- hexagonal Hg3AsS4Br (P6_3mc): DFT-r2SCAN lattice parameter a 7.502 angstrom, lattice constant c 9.620 angstrom [expt.: a = 7.437, c = 9.347 Å (single crystal, 293 K, single-crystal X-ray diffraction)]
- ZnTe: r2SCAN0 lattice parameter a 6.109 angstrom [expt.: a = 6.103 Å (cubic)]
- rhombohedral S: DFT (LDA) lattice parameter a 10.215 angstrom, lattice constant c 4.036 angstrom [expt.: a = 10.818, c = 4.28 Å (rhombohedral S6, hexagonal axes)]
- TbPO4 (I41/amd): BLYP lattice parameter a 7.057 angstrom, lattice constant c 6.141 angstrom [expt.: a = 6.942, c = 6.064 Å (diffraction)]
- B1 KF: DFT-PBE lattice parameter a 5.414 angstrom [expt.: a = 5.34 Å (298 K, x-ray diffraction)]
- LaNiO2 (P4/mmm): MS2 lattice parameter a 3.941 angstrom, lattice constant c 3.333 angstrom [expt.: a = 3.958, c = 3.363 Å (infinite-layer tetragonal, 300 K, powder XRD)]
- MgCu2-type Pt2Nd: DFT-PBE lattice parameter a 7.805 angstrom [expt.: a = 7.694 Å (diffraction)]
- rock-salt NbC (Fm-3m): r2SCAN-L lattice parameter a 4.486 angstrom [expt.: a = 4.5 Å (fcc)]